Zn7S4Se3 (R3), neutral S vacancy (site 2 of 2), 28-atom cell by HSE06 -> theoretical widest gap near the Fermi level 2.718 eV, theoretical gap between filled and empty levels 2.718 eV
titanium tin selenide (TiSnSe4) (P-3m1), Ta atom occupying a Ti lattice site, 1 in 6 by HSE06+D3(BJ) -> theoretical widest gap near the Fermi level 0.201 eV, theoretical gap between filled and empty levels 0.000 eV
As2 Ga4 In1 P3 (I-4m2), Se atom occupying an As lattice site, 1 in 6 by HSE06 -> theoretical widest gap near the Fermi level 1.515 eV, theoretical gap between filled and empty levels 0.000 eV
Al3 As3 Ga1 P1 (Amm2), neutral antisite As on the P sublattice, 64-atom cell by HISS -> theoretical widest gap near the Fermi level 2.317 eV, theoretical gap between filled and empty levels 2.317 eV
hafnium zirconium titanium oxide (HfZr2TiO8) (C2/m), neutral antisite Hf on the Zr sublattice, 36-atom cell by HSE06 -> theoretical widest gap near the Fermi level 4.161 eV, theoretical gap between filled and empty levels 4.161 eV
Cd5 S4 Se1 (Cm), neutral Cd vacancy (site 5 of 5), 30-atom cell by GGA-PBEsol (remark: doubtful: the moment doesn't fit the electron count, so bands are partly filled on this k-mesh) -> theoretical widest gap near the Fermi level 0.661 eV, theoretical gap between filled and empty levels 0.000 eV
Al8NP7 (P-4m2), neutral P interstitial, 64-atom cell by HSE06 -> theoretical widest gap near the Fermi level 1.461 eV, theoretical gap between filled and empty levels 0.000 eV
indium arsenide (InAs) by HSE06 -> theoretical widest gap near the Fermi level 0.519 eV, theoretical gap between filled and empty levels 0.519 eV; vs experiment: band gap 0.36 eV (sphalerite, at Γ)
lanthanum lead tin oxide (La2PbSnO6) (R3) by B3LYP -> theoretical widest gap near the Fermi level 4.317 eV, theoretical gap between filled and empty levels 4.317 eV
cesium scandium fluoride (CsSc2F7) (Cmmm), Ti atom occupying a Sc lattice site, 1 in 8 by HSE06 -> theoretical widest gap near the Fermi level 3.754 eV, theoretical gap between filled and empty levels 3.522 eV, net spin moment of the cell 1 μB, largest spin moment on one atom 0.796 μB
B1 Ga1 In1 P3 (Imm2), neutral antisite In on the Ga sublattice, 30-atom cell by HSE06 -> theoretical widest gap near the Fermi level 1.063 eV, theoretical gap between filled and empty levels 1.063 eV
Al6 As1 Sb5 (Cm), neutral Al vacancy (site 1 of 6), 48-atom cell by HSE06 -> theoretical widest gap near the Fermi level 1.034 eV, theoretical gap between filled and empty levels 0.000 eV
K2IrF6 (P-3m1) by GW (G₀W₀@r²SCAN) (remark: doubtful) -> theoretical widest gap near the Fermi level 3.332 eV
gold(III) phosphate (AuPO4) (C2/c), Pt atom occupying an Au lattice site, 1 in 6 by HISS -> theoretical widest gap near the Fermi level 2.930 eV, theoretical gap between filled and empty levels 2.930 eV, net spin moment of the cell 1 μB, largest spin moment on one atom 0.603 μB
magnesium cadmium zinc telluride (MgCdZn4Te6) (P1) by DD-r²SCANH -> theoretical widest gap near the Fermi level 2.383 eV, theoretical gap between filled and empty levels 2.383 eV
indium aluminum nitride (InAl2N3) (Imm2) by HSE06 -> theoretical widest gap near the Fermi level 2.918 eV, theoretical gap between filled and empty levels 2.918 eV
Na2B2Se7 (P-1), neutral Se vacancy (site 2 of 4), 44-atom cell by LDA -> theoretical widest gap near the Fermi level 1.219 eV, theoretical gap between filled and empty levels 1.219 eV
Ru-Al compound RuAl2 (Fddd) by HSE06 -> theoretical widest gap near the Fermi level 0.600 eV, theoretical gap between filled and empty levels 0.600 eV; vs experiment: band gap 0.3 eV (polycrystal, 95% dense, Arrhenius fit of resistivity above 500 K)
cubic double perovskite strontium aluminum niobate by HSE06 -> theoretical widest gap near the Fermi level 4.610 eV, theoretical gap between filled and empty levels 4.610 eV
sodium vanadium bromide (Na3VBr6) (C2) by HSE06 (remark: doubtful) -> theoretical widest gap near the Fermi level 2.735 eV
S5 Se1 Zr3 (P1), Te atom occupying a Se lattice site, 1 in 4 by r²SCAN+D3(BJ) -> theoretical widest gap near the Fermi level 0.928 eV, theoretical gap between filled and empty levels 0.928 eV
Cd4HgZnTe6 (R3) by PBE0 -> theoretical widest gap near the Fermi level 1.892 eV, theoretical gap between filled and empty levels 1.892 eV
indium disilicate (In2Si2O7) (C2/m), Nb atom occupying a Si lattice site, 12.5% Nb by r²SCAN -> theoretical widest gap near the Fermi level 3.277 eV, theoretical gap between filled and empty levels 0.000 eV
niobium molybdenum oxide (Nb2Mo2O11) (R-3m) by rVV10 -> theoretical widest gap near the Fermi level 2.173 eV, theoretical gap between filled and empty levels 2.173 eV
calcium manganese tungsten nitride (Ca2MnWN4) (Pmn2_1), neutral antisite Mn on the Ca sublattice, 32-atom cell by r²SCAN -> theoretical widest gap near the Fermi level 1.495 eV, theoretical gap between filled and empty levels 1.495 eV
Al3 As4 Ga4 P3 (Cm), neutral interstitial H, 28-atom cell by HSE06 -> theoretical widest gap near the Fermi level 0.955 eV, theoretical gap between filled and empty levels 0.467 eV, net spin moment of the cell 1 μB, largest spin moment on one atom 0.082 μB
As1 P1, Ge atom occupying an As lattice site in a sheet, 1 in 24 by r²SCAN -> theoretical widest gap near the Fermi level 1.410 eV, theoretical gap between filled and empty levels 0.000 eV
MgHgS2 (I-42d), Cl substituting for S, 1 in 16 by r²SCAN -> theoretical widest gap near the Fermi level 1.686 eV, theoretical gap between filled and empty levels 0.000 eV
Na2ScSbSe4 (P2/m) by r²SCANh -> theoretical widest gap near the Fermi level 1.988 eV, theoretical gap between filled and empty levels 1.988 eV
S5 Se1 Zn6 (C2), neutral S vacancy (site 2 of 3), 36-atom cell by HLE17 -> theoretical widest gap near the Fermi level 2.451 eV, theoretical gap between filled and empty levels 2.451 eV
Hf2 Pt2 S3 Se5 (P3m1), neutral Pt vacancy (next to 6 Se), 48-atom cell by r²SCAN0 -> theoretical widest gap near the Fermi level 1.372 eV, theoretical gap between filled and empty levels 1.372 eV
InGaSe2 (P-6m2) by HSE06+D3(BJ) -> theoretical widest gap near the Fermi level 1.232 eV, theoretical gap between filled and empty levels 1.232 eV